First-principles data

1. GaP (space group R3̄m, No. 166): PBE+D3(BJ) average volume per atom 20.4 Å³/atom [experiment: GaP (F-43m): volume 20.24 Å³/atom (diffraction)]
2. Pb2BiTaO6 (space group Pmm2): PBE (remark: doubtful: it includes the strain energy of another functional's geometry) E_f -1.71 eV atom⁻¹
3. V₂Ga₄O₉ (space group Pbam, No. 55): PBE+U max. atomic spin moment m_s 1.910 Bohr magnetons
4. ordered Mg₀.₄Zn₀.₆O (space group R3m, No. 160), biaxial ε_∥ = +0.8%, (0001) plane: PET-OMat-S (machine-learned potential) average volume per atom 12.5 Å³/atom
5. Y3AlN4 (space group Cm): r2SCAN average volume per atom 15.7 Å³/atom
6. Pb₃Sn₃WO₁₂ (space group R3, No. 146): CHGNet 0.3.0 (machine-learned potential) Voigt–Reuss–Hill shear modulus 39.41 GPa, Young's modulus (Voigt–Reuss–Hill average) 103.6 GPa, elastic modulus C11 148.5 GPa, elastic modulus C12 59.61 GPa, elastic modulus C13 71.44 GPa, elastic modulus C33 135.7 GPa
7. Fe₅Co₂PdNi₂ (space group P4/mmm, No. 123): vdW-DF-C09 N(E) within ~0.2 eV of E_F 1.147 states/eV per atom, spin polarization near E_F -74.26 %, max. atomic spin moment m_s 2.911 Bohr magnetons
8. CuF₂, isolated sheet, using the AgF₂ cell parameters: PBEsol max. atomic spin moment m_s 0.654 Bohr magnetons
9. ordered Sn₀.₅Ge₀.₂₅Si₀.₂₅ (space group R3m, No. 160), biaxial ε_∥ = +2.4%, (0001) plane: PBE0 theoretical band gap 0.68 eV
10. FeZnO₂ (space group C2/m, No. 12): PBEsol (remark: not the ground state) max. atomic spin moment m_s 3.487 Bohr magnetons
11. Cu₄Al₃ (space group C2/m, No. 12), biaxial ε_∥ = +1%, (001) plane: EAM (force field) strain energy per atom 1.189 meV per atom, average in-plane stress (tensile positive) 1.470 GPa
12. Cs₂LiLuCl₆ (space group R3̄m, No. 166): r2SCAN+rVV10 theoretical band gap 5.85 eV
13. W₂NCl₈ (space group P1̄, No. 2), +2% biaxial strain in (001), no Poisson relaxation: rev-vdW-DF2 theoretical band gap 0.00 eV
14. Sc₃Ga₂AlN₆ (space group Cm, No. 8), +1.6% biaxial strain in (100), no Poisson relaxation: SevenNet-l3i5 (machine-learned potential) strain energy per atom 7.531 meV per atom, average in-plane stress (tensile positive) 5.824 GPa
15. ordered W₀.₇₅Mo₀.₂₅O₃ (space group Pmm2, No. 25), under uniaxial strain of +1.6% in the [010] direction: PBE (remark: doubtful) directionally averaged hole effective mass (harmonic mean) 1.714 m_0
16. Pt₂MnGa (space group Fm3̄m, No. 225): PBEsol net spin moment 1.01 μB/atom